SOGGA predicts that CoPt4Ge3 (I4/mmm) (on the lattice of CoPt4Cu3) has a total magnetic moment per atom of 0.00 μ_B/atom. DFT-HSE06 gives BaSiBr$_{6}$ (Fm-3m) a theoretical minimum direct band gap of 2.642 eV. PET-OMat-S (machine-learned potential) gives intermetallic Ti$_{6}$ZnGa (Pm-3) a formation energy of -0.22 eV/atom. MACE-MPA-0 (machine-learned potential) gives Ba$_{4}$N$_{2}$BrI (R-3m) an elastic tensor component C$_{44}$ of 18.41 GPa, a VRH Poisson's ratio of 0.321, a longitudinal wave velocity of the polycrystalline aggregate of 3.299 km/s, a polycrystalline shear wave velocity of 1.695 km/s and a Debye temperature derived from elastic moduli of 179.6 K. DFT-PBEsol gives 9R Li (R-3m) an incompressibility of 14 GPa. In the lab, Li (Im-3m) shows a bulk modulus of 11.1 GPa (polycrystal, 295 K, ultrasonic pulse-echo). DFT-r2SCAN gives iron aluminum oxide (FeAlO$_{4}$) (P2$_{1}$/c) (at the lattice parameters of RuAlO$_{4}$) a total magnetic moment per atom of 0.51 μ_B/atom. HSE06+D3 gives CSe$_{2}$ (Cmce) a theoretical bandgap energy of 3.22 eV. SevenNet-0+D3(BJ) (machine-learned potential) predicts that C$_{22}$H$_{15}$I$_{2}$O$_{6}$P (P1) has a formation energy of -0.31 eV/atom. DFT-HSE06 predicts that intermetallic MgYRh$_{2}$Sn$_{2}$ (P-3m1) has an elastic tensor component C$_{33}$ of 119.6 GPa, an elastic tensor component C$_{44}$ of 49.41 GPa, a VRH Poisson's ratio of 0.301, a longitudinal wave velocity of the polycrystalline aggregate of 4.502 km/s, a polycrystalline shear wave velocity of 2.401 km/s and a Debye temperature derived from elastic moduli of 294.5 K. DFT-r2SCAN gives In2AlN2As (Cm) an electronic DOS in a window of about ±0.2 eV centered on the Fermi energy of 0.125 states/eV per atom. SevenNet-0 (machine-learned potential) predicts that magnesium tin fluoride (MgSnF$_{6}$) (P-31c) (remark: without LO-TO splitting) has a highest phonon wavenumber at q = 0 (without LO–TO splitting) of 605 cm^-1. DFT-r2SCAN gives cesium cadmium zinc germanide (Cs$_{4}$CdZnGe$_{2}$) (C2/m) (at the lattice parameters of Cs$_{4}$CdZnPb$_{2}$) an average distance from each atom to its closest neighbor of 3.243 angstrom and a mean distance between the germanium site and the 2 closest atoms of 2.534 angstrom.